DFT results

La2 S7 Zr2 [Fd-3m] by CAM-B3LYP => theoretical band-gap energy 5.05 eV
C1 Ga1 V2 [P6_3/mmc], (0001) in-plane biaxial strain of +2% by rev-vdW-DF2 => DOS within ~0.2 eV of E_F 0.583 states/eV per atom
orthorhombic inverse perovskite Ca3SiO [Pnma], -0.75% uniaxial deformation along [100] by HSE06 => lattice parameter a 6.605 angstrom, unit cell dimension b 9.429 angstrom, lattice constant c 6.683 angstrom, calculated density 2.622 g/cc, ⟨d_NN⟩ 2.508 angstrom, distance from silicon to the closest atom in its first coordination shell 3.099 angstrom [expt.: Ca3SiO (Pnma): a = 6.666, b = 9.426, c = 6.676 Å (diffraction, on the paper's own axes)]
Br2 C1 O1 S1 [P2_1/c] by rMS-RPBEl (remark: doubtful: it includes the strain energy of another functional's geometry) => ΔH_f -0.18 eV atom⁻¹
In2 Se3 Zr1 [P2_1/m], (010) in-plane biaxial strain of -2.4% by rev-vdW-DF2 => theoretical band-gap energy 0.00 eV
K2NiF4-type Ca2SiO4 [I4/mmm], at 4 GPa by DSH => theoretical minimum direct band gap 8.616 eV
perovskite LaNiO3 [R-3c], (0001) in-plane biaxial strain of -1.5% by PBEsol => DOS within ~0.2 eV of E_F 0.369 states/eV per atom, elastic strain energy 4.861 meV per atom, average in-plane normal stress (+ tensile, − compressive) -4.591 GPa
Nb3 P4 Ta1 [P2_1/m], pressurized to 3 GPa by PBEsol => volume per atom 15.7 A^3/atom
Cs1 Ga1 Se3 [Cc] by HSE06 (remark: doubtful: the k-points may have missed a band edge, or a crossing of bands) => theoretical band-gap energy 2.85 eV [expt.: Cs1 Ga1 Se3 (monoclinic, one-dimensional chains with diselenide units, P21/c): band gap = 2.17 eV (powder, UV/vis diffuse reflectance)]
Al6 Co5 Ru1 [Cmmm], lattice fixed to that of Rh5RuAl6 by r2SCAN => theoretical band-gap energy 0.00 eV
La1 S1 Se2 Yb1 [Cmc2_1], +1.5% uniaxial deformation along [010] by HSE06 => distance from selenium to the furthest atom in its first coordination sphere 2.955 angstrom, mean transverse strain ε_trans -0.452 %
Cr3 Ti4 [I4/mmm] by optPBE-vdW (remark: doubtful: it includes the strain energy of another functional's geometry) => ΔH_f 0.06 eV atom⁻¹
orthorhombic Ba2In2O5, (001) in-plane biaxial strain of -1% by r2SCAN => distance from oxygen to the furthest atom in its first coordination sphere 2.292 angstrom, lattice strain perpendicular to the (001) planes 0.852 %
Ti3Mo2Cu [P-3m1] by MACE-MPA-0 (machine-learned potential) => lowest q = 0 optical phonon frequency ν_opt (minus sign if imaginary) 150.6 cm-1
Al5 Pt2 Ti1 [I4/mmm], -1.2% uniaxial deformation along [100] by PBEsol+DMFT => maximum long-time d-shell magnetic moment in the paramagnetic phase 0.116 μB, maximum equal-time d-shell moment 1.636 μB, quasiparticle mass enhancement 1/Z 1.075
Ag1 Al1 S2 [P3m1], +0.5% uniaxial deformation along [11-20] by HSE06 => volume per atom 18.4 A^3/atom [expt.: unstrained Ag1 Al1 S2 (P3m1): volume = 18.14 Å³/atom (diffraction)]
CoSi [P213], on the lattice of VSi by HISS => theoretical band-gap energy 0.00 eV
Ag1 Au1 Ce2 Ge2 [P3m1] by PBEsol+SOC => DOS within ~0.2 eV of E_F 2.819 states/eV per atom, highest spin moment of any atom 0.775 μB, maximum absolute local orbital moment 0.623 μB
Cr6 Ta7 [R-3m] by PBEsol+DMFT => maximum long-time d-shell magnetic moment in the paramagnetic phase 0.206 μB, maximum equal-time d-shell moment 2.003 μB, quasiparticle mass enhancement 1/Z 1.170
Ca2 H1 Sb1 [P4/nmm] by PBEsol (remark: doubtful) => average ε_∞ 9.971, mean long-wavelength refractive index 3.158
Cl6 Sn1 Tl2 [Fm-3m], +1.5% biaxial strain parallel to (001), zero out-of-plane strain by LDA => theoretical minimum direct band gap 1.954 eV
ZrNiGe4 [P4/mmm], +2% biaxial strain in the (001) plane, other dimensions held by rMS-RPBEl => DOS within ~0.2 eV of E_F 0.451 states/eV per atom
Ir1 Mo3 Pt1 Ru1 [Amm2], -2.4% uniaxial deformation along [001] by PBEsol => theoretical band-gap energy 0.00 eV
MgGeP2 [I-42d], at 6 GPa by HSE06 => theoretical band-gap energy 1.87 eV [expt.: MgGeP2 (sphalerite, F-43m) at ambient pressure: band gap = 2.0 eV]